Simulation summary

Y2PtAl (Amm2, #38), on the lattice of La2PtAl
functional: BEEF-vdW
density of states within about 0.2 eV of the Fermi level: 1.103 states/eV per atom
mean Fermi velocity: 2.729 10⁵ m/s

RbNaZnF6 (P312), on the lattice of RbNaHgF6
functional: r2SCAN
remark: doubtful: a missing or small moment may come from starting with too little spin, or none
lowest optical phonon at the zone centre (negative if imaginary): 45.80 cm⁻¹

Ti3MoRu2 (P4/mmm, #123)
functional: rVV10
density of states within about 0.4 eV of the Fermi level: 0.692 states/eV per atom

CaAg2 (Imma, #74)
functional: r2SCAN
volume: 23 Å³/atom
expt.: volume 23.05 Å³/atom (diffraction)

Ta5MoN6 (P-6)
functional: PET-OMAD-S (machine-learned potential)
shear modulus (Hill average): 167.9 GPa
Young's modulus (Hill average): 424.7 GPa
elastic constant C11: 482.6 GPa
elastic constant C12: 230.3 GPa
elastic constant C13: 164.6 GPa
elastic constant C33: 632.2 GPa

TaAu (Cmcm)
functional: r2SCAN
lowest optical phonon at the zone centre (negative if imaginary): 55.85 cm⁻¹

NbO2F (Cc, #9)
functional: r2SCAN+D3(BJ)
volume: 14 Å³/atom

YSc4 (I4/mmm, #139)
functional: MACE-MPA-0 (machine-learned potential)
formation energy: 0.1 eV/atom